Computed values

[DFT (PBEsol)] zinc-blende TiC (F-43m): modulus of rigidity (Hill average) = 33.89 GPa, polycrystalline Young's modulus (Hill) = 95.45 GPa, C11 = 194.5 GPa, C12 = 162.9 GPa, C44 = 56.08 GPa [measured: TiC (Fm-3m): Young's modulus 473 GPa (nanoindentation); TiC (face centered cubic, Fm-3m): shear modulus 186 GPa]
[DFT (PBE)] PdPtCo2O4 (P2/m), +0.75% biaxial strain in the (010) plane (remark: doubtful): near-Fermi-level density of states (DOS, window half-width ≈ 0.2 eV) = 0.206 states/eV per atom
[DFT (PBE)] Ba2TiSnO6 (Pmm2), at 6 GPa: atomic volume = 13 Å³ per atom
[optB86b-vdW] CoTi (Pm-3m): formation energy per atom = -0.4 eV/atom [measured: formation enthalpy -82.6 kJ/mol (298 K, direct synthesis calorimetry)]
[r2SCAN meta-GGA] Ta3IrSi4 (Pm): near-Fermi-level density of states (DOS, window half-width ≈ 0.2 eV) = 0.341 states/eV per atom
[DFT (PBEsol)] InGa4P3Sb2 (Cm): electron effective mass m* = 0.04 mₑ
[DFT (PBEsol)] tungsten disulphide, 2D sheet: electron affinity χ = 3.8 eV
[PBE+D3(BJ)] MoVS2Se2 (P3m1): atomic volume = 18 Å³ per atom
[PBE+U] Li4MnTe3O12 (P2): formation energy per atom = -1.8 eV/atom
[DFT (PBEsol)] Co2LaTaN4 (I-4m2), at 6 GPa: near-Fermi-level density of states (DOS, window half-width ≈ 0.2 eV) = 0.985 states/eV per atom, degree of spin polarisation around EF = -56.05 %, largest atomic spin magnetic moment = 1.947 μB
[GW (G₀W₀@LDA)] HfSSe (P3m1), +1.5% shear strain between [0001] and [1-100]: computed VBM–CBM gap = 1.1 eV
[PET-OMat-S (machine-learned potential)] SiO2 (Cc), +3% uniaxial strain along [010]: atomic volume = 16 Å³ per atom [measured: unstrained SiO2 (Cc): volume 14.65 Å³/atom (diffraction)]
[TPSS] TaSi3C4 (P3m1): near-Fermi-level density of states (DOS, window half-width ≈ 0.2 eV) = 0.294 states/eV per atom
[Tersoff (force field)] Ge5Si (Imm2), +1% biaxial strain in the (001) plane: strain-induced change in total energy = 2.091 meV atom⁻¹, average in-plane stress (σxx + σyy)/2 (tensile > 0) = 1.494 GPa
[EAM (force field)] FeCo2 (P-6m2): atomic volume = 11 Å³ per atom
[DFT (PBE)] Sr2ZrTiO6 (Fm-3m): atomic volume = 13 Å³ per atom